First-principles data

Crystal; Space group; Case; Method; Remark; Result; experiment
PbPdF6; R-3; under biaxial strain of +1% in the (0001) plane; DFT-HSE06; doubtful: it relaxed to a cell whose proportions differ from the given one's by over 8%; atomic volume 19 Å³/atom; -
Ru2Ca5Sr3N8; P1; -; DFT-r2SCAN; -; atomic volume 16 Å³/atom; -
LiMg2NTe; P4/mmm; -; optB88-vdW; without LO-TO splitting; highest optical phonon frequency at Γ 494 cm^-1; -
PbCuF6; R-3; -; PET-OMat-S (machine-learned potential); without LO-TO splitting; highest optical phonon frequency at Γ 439 cm^-1; -
PtRh2LaB; P4/mmm; at the lattice parameters of YRh2PtB; PET-OMat-S (machine-learned potential); without LO-TO splitting; highest optical phonon frequency at Γ 587 cm^-1; -
Na2CdSnSe3S; P1; -; DFT-PBEsol; -; "polycrystalline longitudinal sound velocity 2.869 km/s; polycrystalline transverse sound velocity 1.282 km/s; Θ_D (elastic) 140.2 K"; -
PtCo; P4/nmm; -; LDA+SOC; -; "mean density of states in a window of roughly ±0.2 eV centred on E_F 1.044 states/eV per atom; maximum site-projected spin moment 1.694 μ_B; largest magnitude of the atomic orbital moment μ_L 0.052 μ_B"; PtCo (P4/mmm): ordered moment 1.7 μB (for Co, on a powder)
TaMg2N3; C2/c; -; DFT-PBEsol; -; "relative permittivity ε_r (electronic contribution, averaged over directions) 6.206; mean long-wavelength refractive index 2.491"; -